Calculations on C10H8N2O2 (space group P21/c, no. 14) with rVV10 yield an average distance from the O site to its 2 nearest neighbors of 1.390 Å.

Calculations on Co2Si2V (space group I4/mmm, no. 139) (at the lattice parameters of Co2ZrSi2) with r²SCAN+SOC yield a magnetization M of 0.6 μB/atom.

Calculations on CrHfN3Nb (space group C2/c, no. 15) with DFT-PBEsol yield a heat of formation of -1.2 eV/atom.

Calculations on NiO4Sr3 (space group Pm-3m, no. 221) with AM05+U (remark: not the ground state) yield a maximum atom-resolved spin moment of 1.741 μB, a Poisson's ratio ν_H in the Hill approximation of 0.242, an aggregate compressional wave velocity V_P of 5.899 km s⁻¹, a polycrystalline transverse sound velocity of 3.440 km s⁻¹ and a Debye temperature Θ_D from the average sound velocity of 456.8 K.

With DFT-HSE06, we obtain for Fe2Pt7 (space group Fmmm, no. 69) a magnetization M of 1.1 μB/atom.

With DFT-r2SCAN, we obtain for HfTiCu3 (space group P4mm) a calculated band-gap energy of 0.0 eV.

Calculations on PdPtSi2 (space group Pmc21, no. 26) with DFT-PBEsol (remark: without LO-TO splitting) yield an ω_max(Γ) of 392 cm^-1.

Calculations on ordered KRu2As1.5P0.5 (space group Amm2, no. 38) with DFT-HSE06 yield a calculated band-gap energy of 0.0 eV.

With DFT-r2SCAN, we obtain for CuPbSc (space group P-62m, no. 189) (+1.6% biaxial strain parallel to (10-10), zero out-of-plane strain) a DOS near E_F (about ±0.2 eV) of 0.188 states/eV per atom, a strain-induced change in total energy of 5.737 meV atom⁻¹ and an average in-plane stress (tensile positive) of 2.997 GPa.

With optB88-vdW, we obtain for CSe2 (space group Pa-3) a ΔE (vs. P42/mnm phase) of -13.33 meV atom⁻¹.

Calculations on Mg2HfGeO6 (space group R3) (R3 order with 54% unlike pairs) with MACE-MPA-0 (machine-learned potential) yield a heat of formation of -2.7 eV/atom.

Calculations on Ir7Zr (space group Fm-3m, no. 225) (under uniaxial strain of -2% in the [110] direction) with rMS-RPBEl yield a DOS near E_F (about ±0.2 eV) of 0.716 states/eV per atom.

Calculations on Cu3Au-type Pt3Ti (under uniaxial strain of -3% in the [110] direction) with DFT-r2SCAN (remark: doubtful) yield a DOS near E_F (about ±0.2 eV) of 0.397 states/eV per atom.

With DFT-PBEsol, we obtain for GaAl4As5 (space group I-4m2) (-1% uniaxial strain along [110]) a V/N of 23 Å³/atom.

With PBE0-1/3, we obtain for C10H5ClF2P2OS (space group P-1, no. 2) a calculated direct band gap of 4.363 eV.

Calculations on FeNTi (space group P4/nmm, no. 129) with rMS-RPBEl yield a heat of formation of -1.0 eV/atom.

With DFT-PBEsol, we obtain for Zr3Ni4Ge4 (space group Immm) (+2.4% biaxial strain in the (001) plane) a V/N of 15 Å³/atom.

Calculations on GeO2Pt (space group P4/nmm, no. 129) with r²SCAN+rVV10 yield a DOS near E_F (about ±0.2 eV) of 0.631 states/eV per atom.

Calculations on Sc5Zn4Al (space group P4/mmm) with DFT-PBEsol yield a lowest zone-center optical phonon frequency (negative if imaginary) of 75.28 cm^-1.

Calculations on Al2Au6Cu (space group C2/m, no. 12) (biaxially strained by +3.6% in the (001) plane) with DFT-r2SCAN yield a calculated band-gap energy of 0.0 eV.

Calculations on Br6K2LiSc (space group I4/m, no. 87) (biaxially strained by +1.5% in the (001) plane) with DFT-r2SCAN yield a calculated direct band gap of 3.518 eV.

Calculations on GaNb2O8Sc (space group P-1, no. 2) (+4.5% biaxial strain parallel to (010), zero out-of-plane strain) with DFT-r2SCAN yield a calculated band-gap energy of 3.2 eV.

Calculations on C12H4I4O2S4 (space group P-1, no. 2) (under 3 GPa) with optPBE-vdW yield a V/N of 15 Å³/atom. Experimentally, C12H4I4O2S4 (P-1) at ambient pressure has a volume of 17.76 Å³/atom (300 K, diffraction).

Calculations on Fe3MnNi12 (space group P4/mmm, no. 123) with PET-OMat-S (machine-learned potential) yield a V/N of 11 Å³/atom.

With HSE06+D3, we obtain for AgCN (space group R3m, no. 160) a V/N of 20 Å³/atom.

With rVV10, we obtain for CH4N2Te (space group P21212, no. 18) a hole conductivity effective mass (directional harmonic mean) of 0.862 mₑ.

Calculations on In3AuAl3Ge2 (space group P-62m) (-2.4% biaxial strain in the (10-10) plane) with rev-vdW-DF2 yield a DOS near E_F (about ±0.2 eV) of 0.356 states/eV per atom.

Calculations on ordered MgGeP1.5As0.5 (space group Pm, no. 6) (under uniaxial strain of -1% in the [001] direction) with DFT-r2SCAN yield a maximum first-shell bond length around germanium of 2.580 Å and a mean strain normal to the load axis of 0.278 %.

Calculations on RbPtO6I (space group P312) with DFT-r2SCAN yield an elastic constant C33 of 55.04 GPa, an elastic constant C44 of 15.02 GPa, a Poisson's ratio ν_H in the Hill approximation of 0.305, an aggregate compressional wave velocity V_P of 4.133 km s⁻¹, a polycrystalline transverse sound velocity of 2.189 km s⁻¹ and a Debye temperature Θ_D from the average sound velocity of 285.6 K.

Calculations on C2Ge3PbSi14 (space group Pm, no. 6) (biaxially strained by -2% in the (100) plane) with DFT-r2SCAN yield a V/N of 19 Å³/atom.

Calculations on ordered SnW0.5Mo0.5Se4 (space group P3m1, no. 156) with r²SCAN+rVV10 yield a DOS near E_F (about ±0.4 eV) of 0.234 states/eV per atom.

Calculations on O2SrZn (space group R-3m, no. 166) (biaxially strained by +1% in the (10-10) plane) with DSH yield a calculated band-gap energy of 5.2 eV. When O2SrZn (Pnma) is measured, the band gap is 3.95 eV (nanostructure, optical absorption edge).